Calculated properties

With DFT-r2SCAN, we obtain for ScHfGe₄ (space group C2/m) a net magnetic moment μ of 0.00 μ_B/atom.
With DFT-r2SCAN, we obtain for CsZr₁₀O₄N₈ (space group P2₁/m) a shear modulus G of 53 GPa and an elastic modulus of 141 GPa.
With r2SCAN+rVV10, we obtain for NaSiSe₂(1 0 0) (space group P2/c) an E_surf of 0.32 J m⁻².
Calculations on Ho2OCl3 (space group C2/m) with r2SCAN+rVV10 yield an atomic volume of 21.2 Å3/atom.
With r2SCAN, with HSE06's ε∞, we obtain for Gd2MoO6 (space group C2/c) an ε(0) of 17.9.
Calculations on the (10-11) surface of NiPt3Sn4 (space group P-3m1) (no spin) with DFT-PBEsol yield a work function of 4.40 eV.
Calculations on CrTi₁₆V₇O₄₀ (space group P1) with r2SCAN+U yield a crystal density of 4.41 g cm⁻³ and a ΔE vs. competing phases of 12 meV/atom.
With DFT-r2SCAN, we obtain for BeSe (beryllium selenide) (space group R3m) a compression modulus of 79 GPa. In experiments on BeSe (zincblende, F-43m), the bulk modulus is 92 GPa.
With DFT-r2SCAN, we obtain for LaNiSb (space group P6₃/mmc) a crystal density of 7.42 g cm⁻³, a ΔE vs. competing phases of 55 meV/atom, an energy of cohesion of 4.68 eV atom⁻¹ and an electronic density of states at the Fermi level N(EF) of 0.34 per eV per atom.
Calculations on Nd₃Os₄Ge₁₃ (space group Pm3̄n) with DFT-r2SCAN yield a compression modulus of 124 GPa.
With DFT-r2SCAN, we obtain for MnFe₂Ge₂ (space group Pmma) a particle elongation (Gibbs–Wulff construction) of 1.02, a flatness of the Wulff construction of 1.04, a weighted surface energy of the Wulff shape of 1.49 J m⁻², a nanoparticle formation energy (size 5 nm) of 0.114 eV atom⁻¹ and a Wulff crystal sphericity of 0.96.
With DFT-r2SCAN, we obtain for Lu₂Si₂O₇ (lutetium disilicate) (space group Fd3̄m) an E_form of -3.35 eV atom⁻¹.
Calculations on Zr5Ge3O (space group P63/mcm) with DFT-PBEsol yield a net magnetic moment μ of 0.00 μ_B/atom.
Calculations on Fe10Pt17Al3 (space group P-1) with DFT-r2SCAN yield a shear modulus G of 76 GPa and an elastic modulus of 205 GPa.
With DFT-HSE06, we obtain for Lu₃GeV₇WO₂₄ (space group P1) a calculated band gap Eg of 2.15 eV.
Calculations on Al₃SbTe₆(303̄1) (space group P3̄1c) with DFT-r2SCAN yield an E_surf of 0.20 J m⁻².
Calculations on Ag₂₄Si₇BO₃₂ (space group R3) with DFT-r2SCAN yield an atomic volume of 12.9 Å3/atom.
With DFT-r2SCAN, we obtain for Mo₄Ga₂C₃(0001) (space group P6̄m2) an E_surf of 1.54 J m⁻².
Calculations on Pb₄Zr₉N₆ (space group P3̄m1) with DFT-r2SCAN yield a net magnetic moment μ of 0.00 μ_B/atom.
With DFT-r2SCAN, we obtain for ScHf₅N₃ (space group C2/m) a crystal density of 11.76 g cm⁻³, a ΔE vs. competing phases of 75 meV/atom, an energy of cohesion of 6.93 eV atom⁻¹ and an electronic density of states at the Fermi level N(EF) of 0.37 per eV per atom.
With DFT-HSE06, we obtain for Y₂Ni₂O₇ (space group Imma) a calculated direct gap Eg^dir of 1.63 eV.
With DFT-r2SCAN, we obtain for K₃Y₃AgMg₄GaSe₃S₉ (space group P3) a calculated band gap Eg of 2.28 eV.
Calculations on LiTlCd2Se4 (space group I-42m) with r2SCAN+rVV10 yield a crystal density of 5.66 g cm⁻³, a ΔE vs. competing phases of -1 meV/atom and an energy of cohesion of 2.90 eV atom⁻¹.
Calculations on Ni₂FeTl (space group P4/nmm) with DFT-r2SCAN yield a crystal density of 10.02 g cm⁻³, a ΔE vs. competing phases of 239 meV/atom, an energy of cohesion of 3.87 eV atom⁻¹ and an electronic density of states at the Fermi level N(EF) of 0.70 per eV per atom.
Calculations on TaVO5 (space group Cmcm) with DFT-r2SCAN yield an atomic volume of 16.7 Å3/atom. Experiment gives TaVO5 (Pnma) a volume of 16.19 Å³/atom (diffraction).
With DFT-r2SCAN, we obtain for Ca₉Cd₂CoZr₁₂O₃₆ (space group P1) a shear modulus G of 58 GPa and an elastic modulus of 154 GPa.
Calculations on HgBeTe2 (space group I-42d) with r2SCAN+rVV10 yield an E_form of -0.30 eV atom⁻¹.
Calculations on ScMo₃ (space group P3m1) with DFT-r2SCAN yield an atomic volume of 17.6 Å3/atom.
With DFT-HSE06, we obtain for InV₂Cl₆ (space group P2/m) a calculated band gap Eg of 1.37 eV.
With DFT-r2SCAN, we obtain for Pr₁₂Ni₆Tl (space group Im3̄) an atomic volume of 27.2 Å3/atom.
Calculations on YAlSiTe (space group P3̄m1) with r2SCAN+rVV10 yield a crystal density of 4.34 g cm⁻³, a ΔE vs. competing phases of 109 meV/atom, an energy of cohesion of 4.62 eV atom⁻¹ and an electronic density of states at the Fermi level N(EF) of 0.22 per eV per atom.
Calculations on CsCuSnS₃(1 0 0) (space group P4/mcc) with DFT-r2SCAN yield an E_surf of 0.14 J m⁻².